{"formula": "Fe₂IrZn", "sg": "P4/mmm, #123", "xc": "r2SCAN meta-GGA", "lowest optical phonon at the zone centre (negative if imaginary) [cm⁻¹]": 131.9}
{"formula": "lithium zinc arsenide", "sg": "P6₃mc, #186", "xc": "PBEsol+D3(BJ)", "energy of formation [eV/atom]": -0.50}
{"formula": "Ga2Al3P2Sb3", "sg": "R3m", "xc": "r2SCAN meta-GGA", "volume [Å³/atom]": 25.5}
{"formula": "H₂As₂ZrO₆", "sg": "P-3m1, #164", "xc": "r²SCAN+D3(BJ)", "lowest optical phonon at the zone centre (negative if imaginary) [cm⁻¹]": -89.76}
{"formula": "CoNiGeSi₃", "sg": "R3m, #160", "case": "+0.8% uniaxial strain parallel to [0001]", "xc": "r2SCAN meta-GGA", "density of states within about 0.2 eV of the Fermi level [states/eV per atom]": 0.194, "energy relative to the unstrained cell [meV/atom]": 0.578, "uniaxial stress, positive in tension [GPa]": 1.804}
{"formula": "CoSr₂I₆", "sg": "C2/m, #12", "xc": "PBEsol+DMFT", "largest lasting moment of a d shell in the paramagnet [μB]": 2.965, "largest instantaneous moment of a d shell [μB]": 2.974}
{"formula": "RuPt", "sg": "Pmma, #51", "xc": "HSE06 hybrid DFT", "density of states within about 0.4 eV of the Fermi level [states/eV per atom]": 1.063}
{"formula": "La₃Zn₂Al", "sg": "P4/mmm, #123", "xc": "HSE03", "computed band gap [eV]": 0.00}
{"formula": "orthorhombic copper germanium selenide", "sg": "Imm2, #44", "measured": "Cu2GeSe3 (Cc): volume = 21.48 Å³/atom (293 K, diffraction)", "xc": "DFT-LDA", "volume [Å³/atom]": 20.7}
{"formula": "Zr2Co2Ag", "sg": "Immm", "case": "on the lattice of Zr2Co2Cu", "xc": "DFT (PBEsol)", "computed band gap [eV]": 0.00}
{"formula": "Mg3CdS3Se", "sg": "Cm", "xc": "HSE06 hybrid DFT", "computed band gap [eV]": 3.38}
{"formula": "LiY₂RuO₆", "sg": "P2₁/c, #14", "xc": "DFT (PBEsol)", "remark": "not the ground state", "volume [Å³/atom]": 11.1}
{"formula": "Ga₅Al₃Sb₄As₄", "sg": "Amm2, #38", "case": "+3% uniaxial strain parallel to [100]", "xc": "r2SCAN meta-GGA", "energy relative to the unstrained cell [meV/atom]": 7.008, "uniaxial stress, positive in tension [GPa]": 2.844}
{"formula": "AuZn3", "sg": "Pm-3m", "xc": "AM05", "bulk modulus [GPa]": 118}
{"formula": "Rh₂Ir", "sg": "Immm, #71", "xc": "DFT-LDA", "remark": "doubtful: it includes the strain energy of another functional's geometry", "energy of formation [eV/atom]": 0.00}
{"formula": "Ta₂V₃Ni", "sg": "R-3m, #166", "xc": "HSE03+SOC", "density of states within about 0.2 eV of the Fermi level [states/eV per atom]": 0.952}
{"formula": "zinc metasilicate", "sg": "R3c, #161", "xc": "r2SCAN meta-GGA", "computed band gap [eV]": 4.58}
{"formula": "HfAg₂Au", "sg": "I4/mmm, #139", "xc": "WC", "remark": "without LO-TO splitting", "top optical phonon [cm-1]": 180}
{"formula": "Rb₂MgCdAs₂", "sg": "P-4m2, #115", "xc": "DFT (PBEsol)", "remark": "without LO-TO splitting", "top optical phonon [cm-1]": 258}
{"formula": "MnAu₂", "sg": "Immm, #71", "case": "in the MnPt₂ lattice", "measured": "unstrained MnAu2 (tetragonal, I4/mmm): saturation moment per atom = 1.16 μB (in a saturating field, field-induced ferromagnetic state, extrapolated to infinite field and 0 K, magnetization)", "xc": "HSE06 hybrid DFT", "net moment [μB/atom]": 1.45}
{"formula": "Rb₂LiLuF₆", "sg": "Fm-3m, #225", "xc": "r2SCAN meta-GGA", "volume [Å³/atom]": 15.1}
{"formula": "Ca₂CdWO₆", "sg": "R3, #146", "xc": "HSE06 hybrid DFT", "remark": "without LO-TO splitting", "top optical phonon [cm-1]": 824}
{"formula": "Cu₂ZnSiS₂Te₂", "sg": "C2, #5", "case": "(001) in-plane biaxial strain of -1.5%", "xc": "DFT (PBEsol)", "volume [Å³/atom]": 21.1}
{"formula": "L12 TaRh₃", "sg": "Pm-3m, #221", "case": "-2.4% uniaxial strain parallel to [001]", "xc": "r2SCAN meta-GGA", "density [g/cm³]": 14.22, "mean distance to the nearest neighbour [Å]": 2.710, "shortest distance from Rh to its first shell of neighbours [Å]": 2.710, "longest distance from Rh to its first shell of neighbours [Å]": 2.754, "mean transverse strain [%]": 0.784}